Simulation summary

When CoNi4BiSb4 (Cmcm, No. 63) is calculated with DFT (r2SCAN), the largest atomic moment is 0.84 μB, the magnetisation is 0.00 T, the size of the spin polarisation at Fermi level is 0.00 % and the lead of parallel spins over the best other order is -10 meV per magnetic atom.
When KPtIn (P21/c, No. 14) is calculated with r2SCAN+rVV10, the bulk modulus is 18 GPa.
When Li2MgO2 (P-3m1) is calculated with r2SCAN+rVV10, the bulk modulus is 119 GPa.
When La16Ti15ReGe16 (I-42m) is calculated with DFT (PBEsol), the density is 6.69 g/cm³, the energy above competing phases is 53 meV/atom and the states at Fermi level is 1.18 per eV per atom.
When substitutional Cu on the Mg site (Cu(Mg)) in ordered Mg0.6Zn0.4O (I4/mmm, No. 139) is calculated with the study of a defect (r2SCAN, against HSE06's band edges), the defect's formation energy in mid-gap, under the growth that favours it is 0.70 eV.
We ran DFT (r2SCAN) on In4(P2O7)3 (C2, No. 5) and found that its energy of formation is -2.2 eV/atom.
We ran RPBE on the (10-11) surface of Mo3Te3I (R-3) and found that its adsorption energy of H by RPBE is 0.29 eV, its adsorption energy of OH by RPBE is 0.32 eV and its adsorption energy of H less that of OH by RPBE is -0.04 eV.
When Co2O3 (I-4m2, No. 119) is calculated with r2SCAN+U+rVV10, the density is 4.78 g/cm³ and the energy above competing phases is 318 meV/atom. When Co2O3 (phase not stated) is measured, the density is 5.18 g/cm³ (given as specific gravity).
We ran G0W0 with the Bethe-Salpeter equation (from r2SCAN) on HfV2MoO10 (Pmn21) and found that its energy of the lowest direct exciton by G0W0 and the Bethe-Salpeter equation is 3.05 eV and its calculated binding energy of the exciton that the optical gap counts is 0.78 eV.
When a (001)-oriented surface of Sc4TaC4 (C2/m, No. 12) is calculated with DFT (r2SCAN), the work function is 2.8 eV.
When BaPdPtGe2 (I-4m2, No. 119) is calculated with revTPSS, the net moment is 0.0 μB/atom.
We ran RPBE on a (001)-oriented surface of Ge30Sb7 (P2/m, No. 10) (remark: relaxed again to a volume 9% larger than its try's) and found that its adsorption energy of H by RPBE is -0.09 eV, its adsorption energy of OH by RPBE is -0.15 eV and its adsorption energy of H less that of OH by RPBE is 0.05 eV.
When NaHf3Zr6Al6C12Bi2 (R-3m, No. 166) is calculated with DFT (r2SCAN), the density is 7.28 g/cm³, the energy above competing phases is 28 meV/atom, the cohesive energy is 6.43 eV/atom and the states at Fermi level is 0.18 per eV per atom.
We ran RPBE on a (111)-oriented surface of YB6 (Pm-3m, No. 221) (remark: on (111), next to B and Y) and found that its barrier to splitting gaseous N2 in RPBE is 1.97 eV and its energy of N2's fragments side by side in RPBE is -1.28 eV.
When a (10-14)-oriented surface of YBiW2N6 (R3, No. 146) is calculated with DFT (r2SCAN) (remark: may be polar), the surface energy is 1.6 J/m2.
We ran DFT (r2SCAN) on Co5Ga4Ge (C2/m, No. 12) and found that its volume is 12 Å³/atom.
We ran DFT (PBEsol) on Mo2ZnN (P63/mmc) and found that its shear modulus is 73 GPa and its Young's modulus is 195 GPa.
We ran r2SCAN+rVV10 on a (100)-oriented surface of KTlCS3 (Cc, No. 9) and found that its surface energy is 0.2 J/m2.
When K4MgCl6 (R-3c, No. 167) is calculated with r2SCAN+rVV10, the bulk modulus is 22 GPa.
We ran DFT (r2SCAN) on TmHfN2 (I41/amd, No. 141) and found that its density is 12.53 g/cm³, its energy above competing phases is 38 meV/atom and its states at Fermi level is 0.22 per eV per atom.
When a dilute Cu solute in Ti4C3N (Pm-3m) is calculated with DFT (PBEsol), the heat of solution of Cu is 2.39 eV, the heat of solution of Cu at saturation is 2.39 eV, the change of volume by one atom of Cu is 10.6 Å³ and the excess of the heat at saturation over that from the element is 0.00 eV.
We ran DFT (r2SCAN) on a neutral Ga-site vacancy (V(Ga)) in Ga2Zr7N7 (P4/nmm, No. 129) and found that its change of the net moment by a vacancy is 0.00 μB.
When Hf6C5Bi2 (R-3m, No. 166) (spin-unpolarized) is calculated with DFT (r2SCAN), the energy of formation is -0.9 eV/atom.
When BiGaCl4 (P-4, No. 81) is calculated with hybrid DFT (HSE06), the calculated least direct gap is 2.46 eV and the calculated band gap with spin-orbit coupling is 0.82 eV.
We ran DFT (r2SCAN) on a (211)-oriented surface of pyrochlore Y2Mn2O7 and found that its ionization energy is 5.2 eV.
We ran DFT (r2SCAN) on Rb2BaTi2O6 (I4/mmm) and found that its density is 4.71 g/cm³, its energy above competing phases is 101 meV/atom and its cohesive energy is 5.60 eV/atom.
We ran DFT (r2SCAN) on CsSc4B4O2N (R3m, No. 160) and found that its net moment is 0.0 μB/atom.
When Sr2GaNbO6 (I4/m, No. 87) (start: r²SCAN) is calculated with G₀W₀@r2SCAN, the least direct gap by G0W0 from r2SCAN is 5.46 eV and the excess of the least direct gap over the band gap by G0W0 from r2SCAN is 0.00 eV. In experiments on Sr2GaNbO6 (I4/m), the band gap is 3.8 eV (powder, diffuse reflectance).
We ran r2SCAN+D4 on (C16H17ONTe)(C16H17O2N) (P1, No. 1) and found that its energy of formation is -0.1 eV/atom.
We ran DFT (r2SCAN) on Mn3FeOs4 (Amm2, No. 38) and found that its energy of formation is 0.0 eV/atom.
When an interstitial H atom (H(i)) in YAsP4 (P21/m, No. 11) is calculated with a hydrogen-like model (on r2SCAN's band mass) (remark: a hydrogen-like estimate), the defect's donor level, below the conduction-band bottom is 0.04 eV and the defect's deepest level, from the nearer band edge is 0.04 eV.
When NiIrAlGe2 (P4mm, No. 99) is calculated with DFT (r2SCAN), the energy of formation is -0.3 eV/atom.